DFT results

| Compound | Space group | Case | measured | Method | Remark | Result |
|---|---|---|---|---|---|---|
| rock-salt titanium mononitride(001) surface | - | film thickness 12.6 Å | - | GGA-PBE | - | density of states within about 0.2 eV of the Fermi energy 0.357 states/eV per atom |
| Ra | Im-3m | (110) surface, 17.9 Å film | - | r²SCAN+SOC | - | density of states within about 0.2 eV of the Fermi energy 1.083 states/eV per atom |
| tetragonal hafnium zirconium nitride HfZrN2(110) surface | P4/mmm | film thickness 6.8 Å | - | LDA | - | density of states within about 0.2 eV of the Fermi energy 0.327 states/eV per atom |
| monoclinic tantalum tin sulfide TaSnS4 | P2/m | sheet, number of layers: 2 | - | r²SCAN | - | density of states within about 0.2 eV of the Fermi energy 0.412 states/eV per atom |
| orthorhombic ruthenium diboride(100) surface | - | film thickness 4.3 Å | - | GGA-PBEsol | - | density of states within about 0.2 eV of the Fermi energy 0.454 states/eV per atom |
| tetragonal Co-Ni-Cu compound Co2NiCu(100) surface | I4/mmm | film thickness 5.1 Å | - | GGA-PBE | - | density of states within about 0.2 eV of the Fermi energy 1.343 states/eV per atom; electron spin polarization in an energy window around E_F -71.83 %; largest on-site spin moment 1.860 μB |
| monoclinic Fe-Ni compound Fe4Ni3(110) surface | C2/m | film thickness 11.8 Å | - | GGA-PBE | - | density of states within about 0.2 eV of the Fermi energy 1.009 states/eV per atom; electron spin polarization in an energy window around E_F -59.95 %; largest on-site spin moment 2.738 μB |
| TaVH | Fdd2 | (010) surface, 6.8 Å film | - | LDA | - | density of states within about 0.2 eV of the Fermi energy 0.789 states/eV per atom |
| rutile VO2 | P42/mnm | (100) surface, 6.9 Å film | - | GGA-PBE | - | density of states within about 0.2 eV of the Fermi energy 0.413 states/eV per atom; electron spin polarization in an energy window around E_F 95.73 %; largest on-site spin moment 1.100 μB |
| monoclinic PtSe2Te2Ti | Cm | sheet, number of layers: 3 | - | rev-vdW-DF2 | - | density of states within about 0.2 eV of the Fermi energy 0.252 states/eV per atom |
| rock-salt scandium monoselenide | Fm-3m | - | - | GGA-PBEsol | - | density of states within about 0.2 eV of the Fermi energy 0.588 states/eV per atom; average Fermi velocity 6.713 10⁵ m/s |
| 1T-nickel ditelluride(10-10) surface | P-3m1 | film thickness 6.6 Å | - | LDA | - | density of states within about 0.2 eV of the Fermi energy 0.418 states/eV per atom |
| δ′-NbN | P63/mmc | (10-10) surface, 10.1 Å film | - | LDA | - | density of states within about 0.2 eV of the Fermi energy 0.403 states/eV per atom |
| Rh-Co compound RhCo | - | (001) film, ~8 Å thick ({10-11} of the parent hexagonal lattice) | - | r²SCAN | - | density of states within about 0.2 eV of the Fermi energy 1.091 states/eV per atom; electron spin polarization in an energy window around E_F -47.75 %; largest on-site spin moment 2.199 μB |
| rhombohedral lithium magnesium tin germanide Li2MgSnGe2 | R3m | - | - | GGA-PBE | - | density of states within about 0.2 eV of the Fermi energy 0.162 states/eV per atom |
| CsCl-type AlRu(110) surface | - | film thickness 4.2 Å | - | GGA-PBE | - | density of states within about 0.2 eV of the Fermi energy 1.536 states/eV per atom |
| rutile-type iridium dioxide | - | - | - | GGA-PBEsol | - | density of states within about 0.2 eV of the Fermi energy 0.473 states/eV per atom |
| Ni-Cu compound NiCu2 | - | (010) film, thickness t ≈ 7 Å | - | PBEsol+SOC | doubtful | density of states within about 0.2 eV of the Fermi energy 0.778 states/eV per atom |
| barium copper arsenide BaCu2As2 | - | (101) film, thickness ≈ 8 Å, indices referred to the ordered cell | - | GGA-PBEsol | - | density of states within about 0.2 eV of the Fermi energy 0.472 states/eV per atom |
| Pt2Si | I4/mmm | (100) surface, 3.9 Å film | - | LDA | doubtful | density of states within about 0.2 eV of the Fermi energy 0.425 states/eV per atom |
| orthorhombic hafnium zirconium carbide Hf2ZrC3(001) surface | Immm | film thickness 14.9 Å | - | GGA-PBE | - | density of states within about 0.2 eV of the Fermi energy 0.324 states/eV per atom |
| hexagonal niobium molybdenum nitride NbMoN2 | P-6m2 | - | - | GGA-PBEsol | - | density of states within about 0.2 eV of the Fermi energy 0.440 states/eV per atom; average Fermi velocity 4.037 10⁵ m/s; Hill-averaged shear modulus G_H 154.9 GPa; VRH-averaged elastic modulus E 405.7 GPa; C11 609.5 GPa; C12 236.9 GPa |
| Mo3Ge2Si4 | C2/m | (001) surface, 12.4 Å film | - | GGA-PBE | - | density of states within about 0.2 eV of the Fermi energy 0.473 states/eV per atom |
| tetragonal SeTe(110) surface | P4/mmm | film thickness 11.6 Å | - | GGA-PBE | - | density of states within about 0.2 eV of the Fermi energy 0.557 states/eV per atom |
| tetragonal diiron boride | I4/mcm | - | ordered moment = 1.9 μB (tetragonal CuAl2-type, for Fe) | BLYP | - | density of states within about 0.2 eV of the Fermi energy 0.816 states/eV per atom; electron spin polarization in an energy window around E_F -16.31 %; largest on-site spin moment 1.733 μB |
| PdAl2 | Fm-3m | (111) surface, 6.9 Å film | - | GGA-PBEsol | - | density of states within about 0.2 eV of the Fermi energy 0.456 states/eV per atom |
| hexagonal manganese bismuth(10-10) surface | P63/mmc | film thickness 14.9 Å | - | rev-vdW-DF2 | - | density of states within about 0.2 eV of the Fermi energy 0.517 states/eV per atom; electron spin polarization in an energy window around E_F -7.29 %; largest on-site spin moment 3.556 μB |
| orthorhombic NbPS(001) surface | Immm | film thickness 6.0 Å | - | GGA-PBEsol | - | density of states within about 0.2 eV of the Fermi energy 0.508 states/eV per atom |
| RuIr | P4/mmm | (110) surface, 9.6 Å film | - | GGA-PBEsol | - | density of states within about 0.2 eV of the Fermi energy 1.318 states/eV per atom |
| Pt-Al compound PtAl | - | (110) film, thickness ~13 Å, Mn replacing the outermost Al atoms | - | GGA-PBE | - | density of states within about 0.2 eV of the Fermi energy 0.481 states/eV per atom; electron spin polarization in an energy window around E_F -5.03 %; largest on-site spin moment 4.319 μB |
| Ru | - | (10-10) film, about 12 Å thick, with Co for the outermost Ru | - | PW91 | - | density of states within about 0.2 eV of the Fermi energy 1.216 states/eV per atom; electron spin polarization in an energy window around E_F -8.14 %; largest on-site spin moment 1.512 μB |
| hexagonal tungsten molybdenum nitride W2MoN3(11-20) surface | P-6m2 | film thickness 4.3 Å | - | GGA-PBEsol | - | density of states within about 0.2 eV of the Fermi energy 0.636 states/eV per atom |